Calculated properties

LDA gives rhombohedral IrRhNi2Al4 (No. 166) a volume of 12.3 Å³ per atom.
PET-OMat-S (machine-learned potential) predicts that CoAg3 (Pm-3m) has a bulk modulus of 95 GPa.
In experiments on unstrained SnBr2 (Pnma), the band gap is 3.4 eV (powder, 300 K, diffuse reflectance). HSE06 predicts that trigonal stannous bromide (No. 164) (lattice fixed to that of GeBr2) has a calculated band gap of 2.53 eV.
PBEsol predicts that tetragonal YPt2Ge2 (No. 129) (at a pressure of 6 GPa) (remark: without LO-TO splitting) has a highest zone-center phonon of 291 cm⁻¹.
HSE06 gives Cs2CaMn2Te4 (C2/m) (+2.4% biaxial strain in the (010) plane) a calculated smallest direct gap of 2.776 eV and a largest spin moment on one atom of 4.443 μB.
In experiments on TaC (Fm-3m), the formation enthalpy is -0.7587 eV/atom (single crystal, 298 K). LAK predicts that hexagonal tantalum monocarbide (No. 194) (initially NiAs-type) has a formation energy of -0.33 eV per atom.
r2SCAN predicts that orthorhombic Zn8SeTe7 (No. 25) (shear strain of +2.4% between the [100] and [001] directions) has a median energy of the optical transitions of 4.944 eV, an energy relative to the unstrained cell of 1.638 meV/atom and a shear stress of 0.799 GPa.
MS2 gives tetragonal Au5CoNi2 (No. 139) (remark: doubtful: it includes the strain energy of another functional's geometry) a formation energy of 0.11 eV per atom.
GFN1-xTB (tight binding) predicts that orthorhombic B7N3P3As (No. 44) has a volume of 9.4 Å³ per atom.
HSE06 predicts that tetragonal CrMnCo4Al2 (No. 123) (remark: doubtful: the cell isn't fully relaxed) has a density of states within about 0.2 eV of the Fermi level of 0.538 states/eV per atom, a spin polarisation near the Fermi level of -31.97 % and a largest spin moment on one atom of 3.723 μB.
HSE06 gives Ba2AgCd4Al3 (P-4m2) (on the lattice of Ba2AgIn4Al3) (remark: doubtful) a density of states within about 0.2 eV of the Fermi level of 0.509 states/eV per atom.
SevenNet-0 (machine-learned potential) gives orthorhombic FeNiB2 (No. 38) a volume of 8.0 Å³ per atom.
PBEsol gives orthorhombic Au12Sn3Sb (No. 42) a formation energy of -0.05 eV per atom.
evGW@r²SCAN gives RbHg2InTe4 (I222) a calculated smallest direct gap of 2.694 eV.
LDA predicts that monoclinic FeNb2TeS5 (No. 8) has a magnetic moment of 0.23 μB per atom.
r2SCAN gives tetragonal VPd6In (No. 123) (at a pressure of 10 GPa) a magnetic moment of 0.14 μB per atom.